Calculated properties

DFT-HSE06 gives PdPb2 in I4/mcm (on the lattice of PdIn2) a calculated band gap of 0.00 eV. When unstrained PdPb2 (C16, I4/mcm) is measured, the band gap is 0 eV (a metal, no gap).
PBEsol+D3(BJ) gives orthorhombic SrTlAlTeSe3 in Aem2, No. 39 a calculated smallest direct gap of 0.467 eV.
DFT-HSE06 gives In in I4/mmm a volume of 26.6 Å³/atom. Measurements on it find a volume of 26.14 Å³/atom (diffraction).
rSCAN predicts that zinc-blende Si0.5Ge0.5 (under uniaxial strain of +1% in the [110] direction) has an energy relative to the unstrained cell of 1.042 meV/atom and a uniaxial stress, positive in tension of 1.553 GPa.
PET-OMAD-S (machine-learned potential) gives tetragonal Cs2K2Mg4SbAs3 in I4mm, No. 107 ((001)-plane biaxial strain: -1.5%) an energy relative to the unstrained cell of 1.871 meV/atom and a mean in-plane stress, positive in tension of -0.672 GPa.
GFN1-xTB (tight binding) gives Al4P3Sb in Amm2 (-3.6% uniaxial strain along [100]) a volume of 21.7 Å³/atom.
WC predicts that hexagonal NbVCN in P-6m2, No. 187 has a density of states within about 0.2 eV of the Fermi level of 0.591 states/eV per atom, a spin polarisation near the Fermi level of 19.71 % and a largest spin moment on one atom of 0.438 μB.
rSCAN predicts that GaAl2P3 in Imm2 (at 2 GPa) has a calculated smallest direct gap of 2.213 eV.
DFT-r2SCAN predicts that chalcopyrite magnesium silicon phosphide has a volume of 20.8 Å³/atom. As measured, it has a volume of 20.65 Å³/atom (diffraction).
DFT-r2SCAN gives trigonal In3PSb2 in P3m1, No. 156 a lowest optical phonon at the zone centre (negative if imaginary) of 24.40 cm⁻¹.
DFT-HSE06 predicts that trigonal NbV5 in P-3m1, No. 164 has a density of states within about 0.2 eV of the Fermi level of 1.091 states/eV per atom.
OFR2 gives rhombohedral HfInSe2 in R-3m, No. 166 a calculated band gap of 0.00 eV.
DFT-PBEsol gives VPt in P4/mmm (+4.5% biaxial strain in the (100) plane) a density of states within about 0.2 eV of the Fermi level of 0.818 states/eV per atom, a mean Fermi velocity of 4.129 10⁵ m/s, an energy relative to the unstrained cell of 96.94 meV/atom and a mean in-plane stress, positive in tension of 23.01 GPa.
DFT-r2SCAN predicts that rhombohedral Al5P2As2Sb in R3m, No. 160 (under 1.5 GPa pressure) has a volume of 22.7 Å³/atom.
DFT-HSE06 gives orthorhombic TaNi5 in Cmmm, No. 65 ((001)-plane biaxial strain: -2.25%) a calculated band gap of 0.00 eV.
OFR2 predicts that ScPd4AlGa2 in P4/mmm has a volume of 14.9 Å³/atom.
DFT-HSE06 predicts that tetragonal ZnSiN2 (zinc silicon nitride) in I-42d, No. 122 ((110)-plane biaxial strain: +2%) has a strain normal to the (110) plane of -1.134 %.
EV93 predicts that monoclinic Ba2Ga2O5 in C2/m, No. 12 (constrained to the Ba2In2O5 lattice) has a calculated smallest direct gap of 2.020 eV.
r2SCAN+D3(BJ) gives monoclinic LuBrI2 in P21/m, No. 11 a calculated band gap of 2.90 eV.
PET-OMat-S (machine-learned potential) predicts that monoclinic Hf2Ti4CN3 in C2, No. 5 has a shear modulus (Hill average) of 115.2 GPa, a Young's modulus (Hill average) of 287.7 GPa, a highest zone-centre vibration of the computed cell of 642.7 cm⁻¹, an energy of mixing from HfTi2N2 and HfTi2C2 in the Immm structure of -21.96 meV/atom, a Poisson's ratio (Hill average) of 0.249 and a longitudinal speed of sound in a polycrystal of 6.602 km/s.
DFT-HSE06 gives Cu3PtNi2 in P3m1 a volume of 12.6 Å³/atom.
DFT (LDA) gives cubic ordered VW0.5Mo0.5 in Fm-3m, No. 225 (remark: without LO-TO splitting) a top optical phonon of 299 cm-1.
DFT-PBEsol gives rhombohedral Ce2TiAlO6 in R-3, No. 148 (remark: doubtful: the cell is unstable against strain in DFT) an elastic constant C11 of 162.9 GPa, an elastic constant C12 of 292.3 GPa, an elastic constant C13 of 141.6 GPa, an elastic constant C33 of 272.6 GPa and an elastic constant C44 of -75.48 GPa.
MACE-MPA-0 (machine-learned potential) gives rhombohedral Ga2Al3PSb4 in R3m, No. 160 a volume of 27.7 Å³/atom.